First-principles data

rhombohedral bismuth sulphide (Bi2S3) [R-3m, #166]
functional: PBE+D3
mean atomic volume: 26.1 Å3/atom
experimental value: Bi2S3 (Pnma): volume 25.11 Å³/atom (diffraction)

rock-salt scandium monoantimonide [Fm-3m, #225], +1% uniaxial strain along [001]
functional: LDA
mean atomic volume: 24.0 Å3/atom
experimental value: unstrained ScSb (Fm-3m): volume 25.14 Å³/atom (diffraction)

CoPtCu6 [P-6m2], +1.5% biaxial strain in the (0001) plane
functional: EAM (force field)
mean atomic volume: 11.9 Å3/atom

orthorhombic nickel monogermanide, +2% uniaxial strain along [010]
functional: GGA-PBE
unit-cell edge length a: 5.357 Å
unit-cell edge length b: 3.551 Å
c-axis lattice parameter: 5.805 Å
ρ_calc: 7.900 g/cc
nearest-neighbor distance averaged over all atoms: 2.356 Å
shortest center-to-vertex distance in the Ni coordination polyhedron: 2.356 Å
experimental value: NiGe (Pnma): a = 5.4, b = 3.45, c = 5.85 Å (powder, X-ray diffraction, on the paper's own axes)

A15 triniobium aluminide [Pm-3n, #223], -1% biaxial strain in the (001) plane
functional: GGA-PBEsol
ρ_calc: 7.543 g/cc
nearest-neighbor distance averaged over all atoms: 2.608 Å
shortest center-to-vertex distance in the Nb coordination polyhedron: 2.487 Å
longest Nb–neighbour distance in the first coordination sphere: 3.185 Å
strain component in the direction normal to (001): 1.220 %
experimental value: unstrained Nb3Al (Pm-3n): density 7.2 g/cm³

B1-molybdenum mononitride [Fm-3m, #225]
functional: GGA-PBE
mean atomic volume: 10.2 Å3/atom
experimental value: MoN (P63mc): volume 10.01 Å³/atom (diffraction)

trigonal HfZrN2 [P3m1, #156]
functional: GGA-PBE
remark: doubtful: it includes the strain energy of another functional's geometry
formation enthalpy: -1.92 eV atom⁻¹

NbSSe, 2D form
functional: GGA-PBE
remark: doubtful
work function: 5.98 eV